First-principles data

In experiments on CaCd2Sb2 (P-3m1), the volume is 28.44 Å³/atom (diffraction). According to DFT-r2SCAN, monoclinic calcium cadmium antimonide (CaCd₂Sb₂) (space group C2/m) has a volume per atom of 28.9 Å³/atom.
According to PET-OMat-S+D3(BJ) (machine-learned potential), a (112̄0)-oriented surface of rhombohedral ordered ZnS₀.₅Se₀.₅ (space group R3m) (film thickness 5.9 Å) has a surface energy per unit area of 0.62 J m⁻².
According to HSE06@PBE, a (112̄0)-oriented surface of alpha-lithium gallate (film thickness 8.7 Å) has a valence band maximum below the vacuum level of 7.28 eV.
According to PBE0, monoclinic ordered In₀.₅Al₀.₅P₀.₅As₀.₅ (space group Pm) has a calculated widest DOS gap near the Fermi level E_F of 2.423 eV and a calculated gap between the highest occupied and lowest unoccupied levels of 2.423 eV.